Calculated properties

- ZnSiO3 (zinc metasilicate) [#62]: GGA-PBEsol ΔHf -2.2 eV per atom; vs lab value: ZnSiO3 (phase not stated): formation enthalpy = -1260 kJ/mol (298 K)
- CaZn2Sb2 [P-3m1]: GGA-PBEsol ΔHf -0.4 eV per atom
- YSc2In2N5 [Imm2]: DFT-LDA ΔHf -1.3 eV per atom
- Sn3S2Se [#164]: GGA-PBE (remark: doubtful: it includes the strain energy of another functional's geometry) ΔHf -0.4 eV per atom
- AgLi2Cl3 [#71]: r2SCAN+D3(BJ) (remark: doubtful: it includes the strain energy of another functional's geometry) ΔHf -1.6 eV per atom
- BaCoWSnO6 [F-43m]: GGA-PBEsol ΔHf -1.9 eV per atom
- Cd4HgS5 [Cm]: SCAN (remark: doubtful: it includes the strain energy of another functional's geometry) ΔHf -0.6 eV per atom
- Cu2ZnSnS4 (copper zinc tin sulphide) [#121]: PBE+D3 ΔHf -0.5 eV per atom; vs lab value: Cu2ZnSnS4 (I-4): formation enthalpy = -467.6 kJ/mol
- Pt2NiP2O10 [#14]: PBE+U ΔHf -1.7 eV per atom
- Sr2Mn2O5 [Pbam], spins ferromagnetic: GGA-PBEsol ΔHf -2.3 eV per atom
- NbScCa4Se8 [#12]: PET-MAD-S 1.6 (machine-learned potential) ΔHf -1.7 eV per atom
- BiSn2Co7Ag2 [#156]: GGA-PBE ΔHf 0.3 eV per atom
- TaAlSe4 [#109]: DFT-LDA (remark: doubtful: it includes the strain energy of another functional's geometry) ΔHf -0.6 eV per atom
- Pb3Sn2Ge5 [#160]: PET-OMAD-S (machine-learned potential) ΔHf 0.2 eV per atom
- Li4GeSiSe6 [#8]: PET-OMat-S (machine-learned potential) ΔHf -0.8 eV per atom
- Al2ScLaO6 [#123]: GGA-PBE ΔHf -3.1 eV per atom